Task: estimate the PBEsol+D3 result for tetragonal Ga₄SiSr₂Zn₃ [P4̄m2] (biaxial ε_∥ = +1.6%, (001) plane) (remark: doubtful).
Answer: N(E) within ~0.2 eV of E_F 0.274 states/eV per atom

Task: estimate the rVV10 result for triclinic C₇H₆ClNO₂ [P1̄] (6 GPa).
Answer: calculated band gap 3.03 eV

Q: What does DFT-HSE06 give for zinc-blende Si₀.₅Ge₀.₅ [F4̄3m]?
A: The volume is 21.3 A^3/atom.

Task: estimate the r2SCAN+D3(BJ)+SOC result for IrBiS [P213] (-1.2% uniaxial strain along [001]).
Answer: E(ε) − E(0) 2.216 meV atom⁻¹ and uniaxial stress (tension positive) -3.062 GPa

Task: estimate the r2SCAN+D3(BJ) result for tetradymite-type Sb₂SeTe₂ (shear strain of +3.6% between the [11̄00] and [0001] directions).
Answer: calculated E_g (direct) 0.145 eV
Experimentally, unstrained Sb2SeTe2 (R-3m) has a band gap of 0.34 eV (296 K, optical transmission).

Q: What does DFT-r2SCAN give for trigonal Au₂Ca₃Mg₂P₄ [P3̄m1] (shear strain of +1.2% between the [0001] and [11̄00] directions)?
A: The E(ε) − E(0) is 0.353 meV atom⁻¹ and the shearing stress is 0.443 GPa.

Task: estimate the PET-MAD-S 1.6 (machine-learned potential) result for orthorhombic Al₃SSe₂ [Immm].
Answer: minimum optical phonon frequency ω_min at the Γ point (imaginary modes negative) -43.01 cm-1

Task: estimate the SCAN+rVV10 result for Cs3Na2Cl3IBr [I-4m2].
Answer: calculated band gap 3.75 eV